Computed values

MACE-MPA-0 (machine-learned potential) gives Fe3Co2Ni7 [P2/m] a shear modulus (Hill average) of 99.59 GPa, a Young's modulus (Hill average) of 256.5 GPa, a highest zone-centre vibration of the computed cell of 261.7 cm⁻¹, a Poisson's ratio (Hill average) of 0.288, a longitudinal speed of sound in a polycrystal of 6.233 km/s and a transverse speed of sound in a polycrystal of 3.403 km/s.
PBE+D3(BJ) predicts that an isolated sheet of monoclinic W2SSe3 [P2/m, no. 10] (2-layer stack) has a theoretical smallest direct gap of 1.377 eV.
PW91 gives a neutral Ta vacancy in Li2TaNbO6 [R3] (40-atom cell, from the pure elements) (remark: doubtful: it includes the strain energy of another functional's geometry) a defect formation energy of 16.43 eV.
PBE predicts that a monoclinic HgSb4(001) slab [P21/c, no. 14] (14.3 Å thick film) has a surface energy of 0.38 J/m2.
PBEsol predicts that a monoclinic PdSb2(001) slab [C2/c, no. 15] (9.0 Å thick film) has a surface energy of 0.84 J/m2.
MACE-MPA-0 (machine-learned potential) gives monoclinic LiNbO3 [C2/m, no. 12] an energy of formation of -2.59 eV/atom. Experiment gives LiNbO3 (rhombohedral, R3c) a formation enthalpy of -1342 kJ/mol (powder, 298 K, oxide melt solution calorimetry with thermochemical cycle).
PBE predicts that TiC2O6 [C222] has a density of 2.667 g/cm³, a mean distance to the nearest neighbour of 1.429 Å, a lattice constant a of 4.288 Å, a lattice constant b of 9.031 Å, a lattice constant c of 5.398 Å and a mean distance from C to its 4 nearest neighbours of 1.398 Å.
PBE+D3 predicts that thortveitite-type Cd2As2O7 [C2/m, no. 12] has a theoretical band gap of 1.49 eV.
LDA gives D019 WIr3 [P63/mmc, no. 194] (remark: doubtful) a density of states within about 0.2 eV of the Fermi level of 0.619 states/eV per atom.
MACE-MPA-0+D3(BJ) (machine-learned potential) gives a neutral vacant O site (next to 2 Ge and 1 Si) in tetragonal GeSiO4 [P-421m, no. 113] (vs. pure elements, 24 atoms/cell) a defect formation energy of 5.16 eV.
r2SCAN predicts that a rock-salt MgSe(001) slab [Fm-3m, no. 225] (8.2 Å thick film) has an ionization energy of 5.61 eV.
r²SCAN+D3(BJ) gives orthorhombic In3GaSb2P2 [Amm2, no. 38] a shear modulus (Hill average) of 28.98 GPa, a Young's modulus (Hill average) of 74.66 GPa, a highest zone-centre vibration of the computed cell of 311.9 cm⁻¹, an energy of mixing from In3GaSb4 and In3GaP4 in the Amm2 structure of 57.65 meV/atom, a Poisson's ratio (Hill average) of 0.288 and a Vickers hardness (empirical estimate) of 4.376 GPa.
r2SCAN gives a Br atom occupying an O lattice site (site 6 of 6) in trigonal MgZnO2 [P3m1, no. 156] (1/18 substitution) a theoretical widest gap near the Fermi level of 1.732 eV and a theoretical gap between filled and empty levels of 0.000 eV. Measurements on Mg0.5Zn0.5O (alloy) find a band gap of 4.5 eV (film).
PBEsol predicts that the (110) surface of TaMo [Pm-3m] (4.5 Å film) has a mean distance to the nearest neighbour of 2.642 Å, a distance between the film's outermost nuclei of 2.103 Å and a shortest distance between two atoms of 2.642 Å.
PBE predicts that a trigonal In2AlSb3(11-20) slab [P3m1, no. 156] (4.5 Å thick film) has an electron affinity of 3.46 eV.
PBE+D3(BJ) predicts that Cd6SnSb [P4/mmm] has an energy of formation of 0.08 eV/atom.
LAK gives the (001) surface of rock-salt SnSe [Fm-3m] (12.0 Å film) an electron affinity of 3.08 eV. In the lab, SnSe (orthorhombic (GeS-type, Pnma)) shows an electron affinity of 4.03 eV ((100) face, photoemission plus optical absorption).
r²SCAN+rVV10 predicts that hexagonal TaMoTe4 [P-6m2, no. 187] (remark: doubtful: the average over energy may be far from the value at the Fermi level itself, and can even change the other way) has a density of states within about 0.4 eV of the Fermi level of 0.405 states/eV per atom.
PBE predicts that the (010) surface of GaAl2As3 [Imm2] (12.2 Å film) has an ionization energy of 5.15 eV.
PBE predicts that a Mn atom occupying a Ru lattice site in orthorhombic RuSbAs [Pmn21, no. 31] (-1% biaxial strain in the (010) plane (indexed on the ordered cell), 25% Mn doping) has a lattice constant a of 3.092 Å, a lattice constant b of 6.512 Å, a lattice constant c of 5.693 Å, a mean distance from the doped site to its 6 nearest neighbours of 2.551 Å and a change in volume per atom of -0.251 %.
PBE gives a beta-GaN(110) slab (11.2 Å thick film) an ionization energy of 5.74 eV. Experiment gives GaN (P63mc) an ionisation energy of 7.5 eV (p-type; sum of electron affinity and band gap).
r2SCAN predicts that a neutral Bi-on-Sb antisite in a sheet of Bi4Sb2Te9 (30-atom cell) has a height between the outermost atoms of 7.570 Å, a mean outward shift of the defect site's first shell of neighbours of 0.053 Å and a largest shift of a host atom of 0.095 Å.
PBEsol gives monoclinic In3GaS4 [Pm, no. 6] a longitudinal speed of sound in a polycrystal of 3.541 km/s, a transverse speed of sound in a polycrystal of 2.092 km/s and an elastic Debye temperature of 245.4 K.
PBE predicts that a corundum-type In2O3(0001) slab (4.9 Å thick film) has an electron affinity of 4.48 eV. In experiments on In2O3 (Ia-3), the electron affinity is 4.45 eV.
MACE-MPA-0 (machine-learned potential) predicts that a neutral vacant As site in trigonal GaAs [P-3m1, no. 164] (36-atom simulation cell, As-rich chemical potentials) has a defect formation energy of 0.30 eV.
PBE predicts that a neutral vacant Mo site in a sheet of MoSTe (in-plane strain εxx = εyy = +1%, 36 atoms per cell) has a height between the outermost atoms of 3.409 Å, a mean outward shift of the defect site's first shell of neighbours of 0.033 Å and a largest shift of a host atom of 0.150 Å.
HSE06 gives a neutral vacant Ge site (site 1 of 2) in monoclinic SiGe2N4 [P21/m, no. 11] (periodic cell with 28 atoms) (remark: doubtful) a net spin moment of the cell of 4 μB.
PBEsol+D3(BJ) predicts that orthorhombic AlGaB2N4 [Amm2, no. 38] (remark: doubtful: it includes the strain energy of another functional's geometry) has an energy of mixing from AlB3N4 and AlGa3N4 in the Amm2 structure of 149.4 meV/atom.
PBEsol predicts that the (11-20) surface of SnSi2Ge3 [P3m1] (8.1 Å film, hydrogen-capped) has an ionization energy of 4.53 eV.
PBE predicts that the (11-20) surface of Cd5SSe2Te2 [R3m] (8.9 Å film) has a surface energy of 0.20 J/m2.
r2SCAN gives B2 AlCo (remark: doubtful) a density of states within about 0.4 eV of the Fermi level of 0.361 states/eV per atom.
PBEsol predicts that a (110) film of AlP (about 10 Å thick) has an electron affinity of 4.81 eV.